Formula & Symmetry & Functional & Volume [Å³/atom] & experimental value \\
\hline
orthorhombic HfTa$_2$C$_3$ & Immm & MACE-MPA-0 (machine-learned potential) & 11.5 & - \\
monoclinic Mg$_3$ZnSe$_4$ & Cm & r²SCAN & 25.3 & - \\
monoclinic GaAlO$_3$ & C2/m & DFT-LDA & 9.6 & - \\
rhombohedral In$_2$Al$_3$As$_5$ & R3m & PET-OMAD-S (machine-learned potential) & 24.9 & - \\
rhombohedral barium carbonate (BaCO$_3$) & R3m & GGA-PBE & 15.9 & BaCO3 (Pnma): volume = 15.19 Å³/atom (diffraction) \\
In3Se2S & Cm & PBE+D3(BJ) & 28.0 & - \\
hexagonal AuZn & P6$_3$/mmc & GGA-PBEsol & 18.0 & AuZn (Pm-3m): volume = 16.23 Å³/atom (diffraction) \\
monoclinic Cd$_4$ZnHg$_3$Se$_8$ & Cm & PET-MAD-S 1.6 (machine-learned potential) & 28.3 & - \\
monoclinic SnGe$_2$SiO$_8$ & P2 & GGA-PBEsol & 9.5 & - \\
O2-LiCoO2 & P63mc & GGA-PBEsol & 8.0 & LiCoO2 (R-3m): volume = 8.04 Å³/atom (298 K, diffraction) \\
orthorhombic barium digermanide (BaGe$_2$) & Fddd & GGA-PBEsol & 27.3 & BaGe2 (I41/amd): volume = 27.76 Å³/atom (diffraction) \\
wurtzite CuCl & P63mc & PET-OMAD-S (machine-learned potential) & 18.5 & volume = 21.25 Å³/atom (diffraction) \\
tetragonal gallium(II) telluride (GaTe) & I4/mcm & DFT-LDA & 26.1 & GaTe (C2/m): volume = 29.94 Å³/atom (diffraction) \\
monoclinic CsRbGe$_2$Cl$_6$ & Pm & r²SCAN & 32.7 & - \\
In4GaAlN6 & Cm & r²SCAN & 13.8 & - \\
rhombohedral Al$_2$PSb & R3m & PET-MAD-S 1.6 (machine-learned potential) & 24.8 & - \\
ZrTiN2 & R-3m & DFT-LDA & 10.3 & - \\
silicon-II & - & PET-OMAD-S (machine-learned potential) & 15.0 & Si (Fd-3m): volume = 20.02 Å³/atom (diffraction) \\
monoclinic tungsten diarsenide (WAs$_2$) & C2/m & MACE-MPA-0 (machine-learned potential) & 17.4 & - \\
TiIrO4 & Cmmm & DFT-LDA & 10.3 & - \\
Mg2STe & Cm & SevenNet-l3i5 (machine-learned potential) & 28.4 & - \\
Cs2AlGaS4 & C2 & r²SCAN & 31.4 & - \\
rhombohedral ZrNbCN & R3m & GGA-PBEsol & 11.5 & - \\
IrMoO5 & Pm & PET-MAD-S 1.6 (machine-learned potential) & 12.9 & - \\